Calculated properties

Task: estimate the PBE result for the (010) facet of MoZr2HfC4 [Cm, no. 8] (8.1 Å thick).
Answer: mean distance to the nearest neighbour 2.150 Å, distance between the film's outermost nuclei 6.580 Å and shortest distance between two atoms 1.984 Å

Q: What does PBE0 give for SnSi3 [P3m1]?
A: The calculated widest gap near the Fermi level is 1.479 eV and the calculated gap between filled and empty levels is 1.479 eV.

Q: What does GFN1-xTB (tight binding) give for a neutral Ge vacancy in GeSi5 [Imm2] (30-atom cell)?
A: The calculated gap between filled and empty levels is 0.000 eV.

Task: estimate the rSCAN result for CrTiC2 [R-3m, no. 166].
Answer: density of states within about 0.4 eV of the Fermi level 0.532 states/eV per atom

Q: What does HSE06@PBE give for the (001) facet of cubic zirconium oxysulfide (11.3 Å thick)?
A: The calculated band gap is 3.17 eV.

Q: What does PBE give for a neutral vacancy on the zinc sublattice (V_Zn) in zinc(II) oxide [R3m, no. 160] (biaxial ε∥ = +1% on (111), 32 atoms/cell)?
A: The mean outward shift of the defect site's first shell of neighbours is 0.218 Å and the largest shift of a host atom is 0.227 Å.

Q: What does r2SCAN give for the (11-20) surface of ZrTiN2 [P-6m2] (9.1 Å film)?
A: The surface energy is 2.55 J/m².

Task: estimate the PBEsol result for Al3P2As [P3m1, no. 156].
Answer: calculated smallest direct gap 2.338 eV

Task: estimate the EAM (force field) result for the (010) surface of TiAl2 [Cmmm] (17.9 Å film).
Answer: surface energy 1.09 J/m²

Task: estimate the PBEsol result for the (110) facet of B2 AlSc (11.8 Å thick).
Answer: work function 3.83 eV

Q: What does LDA give for a sheet of InSe [R3m] (2 layers)?
A: The electron affinity is 4.79 eV.
In the lab, InSe (layered, R3m) shows an electron affinity of 4.45 eV (few layers).

Q: What does HSEsol give for hafnium titanate [P2_1/m, no. 11]?
A: The calculated band gap is 5.10 eV.
When HfTiO4 (orthorhombic, Pbcn) is measured, the optical gap is 3.42 eV (film, annealed, indirect allowed transition, XPS Hf:Ti 0.38:0.62, optical absorption).

Task: estimate the GFN1-xTB (tight binding) result for CrTi7CN3 [C2, no. 5].
Answer: elastic Debye temperature 584.1 K

Q: What does PBE give for the (001) facet of MoWC [P2_1/c, no. 14] (12.2 Å thick)?
A: The surface energy is 3.07 J/m².

Task: estimate the r2SCAN+rVV10 result for the (100) facet of TlAuSe2 [I-4m2, no. 119] (9.2 Å thick).
Answer: work function 4.75 eV

Task: estimate the PBEsol result for the (100) facet of Sc4YN5 [C2/m, no. 12] (9.3 Å thick).
Answer: mean distance to the nearest neighbour 2.091 Å, distance between the film's outermost nuclei 7.836 Å and shortest distance between two atoms 2.009 Å

Task: estimate the PBEsol result for Bi substituting for La (site 1 of 3) in La3FeO6 [R3] (1 in 12).
Answer: calculated widest gap near the Fermi level 0.508 eV and calculated gap between filled and empty levels 0.508 eV

Task: estimate the PBE result for C substituting for N (site 1 of 4) in Ge3N4 [P31c] (1 in 16) (remark: doubtful: it includes the strain energy of another functional's geometry).
Answer: substitution energy 2.46 eV

Task: estimate the PBEsol result for the (11-20) facet of Ti2Hf2C3N [R-3m, no. 166] (4.7 Å thick).
Answer: density of states within about 0.2 eV of the Fermi level 0.423 states/eV per atom

Q: What does r2SCAN+D3(BJ)-ATM give for cubic GaMo4S8?
A: The calculated band gap is 0.00 eV.

Q: What does HSE06@PBE give for the (100) facet of theta-aluminum oxide [C2/m, no. 12] (22.9 Å thick)?
A: The ionization potential is 8.14 eV.

Q: What does PBEsol give for In2GaSbAs2 [P3m1]?
A: The lattice constant a is 4.309 Å and the lattice constant c is 10.63 Å.

Task: estimate the SevenNet-0 (machine-learned potential) result for the (11-20) facet of Ga2Y [P6/mmm, no. 191] (6.3 Å thick).
Answer: surface energy 1.07 J/m²

Task: estimate the PBEsol result for the (010) facet of AlGa4PAs4 [Cm, no. 8] (7.9 Å thick).
Answer: mean distance to the nearest neighbour 2.396 Å, distance between the film's outermost nuclei 6.551 Å and shortest distance between two atoms 2.328 Å